Simulation summary

| crystal | symmetry | method | mean atomic volume [Å³ per atom] | experiment |
|---|---|---|---|---|
| Na3LaU2N6 | C2/m | r²SCAN | 15.6 | - |
| YPd3Zn2 | P6/mmm | r²SCAN | 17.3 | - |
| SnAsI5 | P-1 | r2SCAN+rVV10 | 38.9 | - |
| Sr2Ag4Sn3Ge | P-4m2 | r²SCAN | 24.7 | - |
| Mn3O4F2 | P21/c | r2SCAN+U | 10.5 | - |
| Zr4GeAs | P4/mcc | r²SCAN | 19.9 | - |
| LiEuPS4 | I4_1/acd | r²SCAN | 23.3 | volume 23.47 Å³/atom (diffraction) |
| Ni12CuSb3 | P4/mmm | r²SCAN | 12.1 | - |
| nickel(II) sulfide | P4_2/mnm | r²SCAN | 16.0 | NiS (R3m): volume 13.96 Å³/atom (diffraction) |
| ZrNi2P2 | P-3m1 | r²SCAN | 14.3 | - |
| YCoZn | Pnma | r²SCAN | 18.0 | - |
| Ca2BiSnO6 | R3 | r²SCAN | 13.9 | - |
| C8H12ClN3O3S | P2_1 | r2SCAN+rVV10 | 9.5 | - |
| Ba2AgZn6Al | C2/m | r²SCAN | 23.1 | - |
| Cs2VW3O12 | R-3m | r2SCAN+U | 14.9 | - |
| MgCo6As4 | P-6m2 | r²SCAN | 12.8 | - |
| La11Zn4Al9 | Cmmm | r²SCAN | 26.2 | - |
| BaPdSnSb | Cmcm | r2SCAN+rVV10 | 27.7 | - |
| LaZn6Ga2 | P4/mmm | r²SCAN | 17.1 | - |
| Cs2KGaF6 | Fm-3m | r²SCAN | 18.1 | - |
| beryllium sulfide | P-3m1 | r2SCAN+rVV10 | 15.8 | - |
| Ir2Te3 | R-3c | r²SCAN | 23.3 | - |
| Y3SnN | Pm-3m | r²SCAN | 22.0 | - |
| LaAgIn | P-6m2 | r²SCAN | 26.6 | - |
| FrZnGaF6 | Imma | r²SCAN | 15.4 | - |
| Pd12In3Ge | P4/mmm | r²SCAN | 15.7 | - |
| Cs4AmO6 | R-3c | r²SCAN | 24.1 | - |
| plutonium sesquiselenide | Pnma | r2SCAN+rVV10 | 25.6 | - |
| Fe5RuAl6 | P2/m | r²SCAN | 12.5 | - |
| ThCo2SiC | Cmcm | r²SCAN | 14.0 | - |
| Sc4PdGa2Al | R-3m | r²SCAN | 18.7 | - |
| K2CuNiF6 | P4/mmm | r2SCAN+U | 12.9 | - |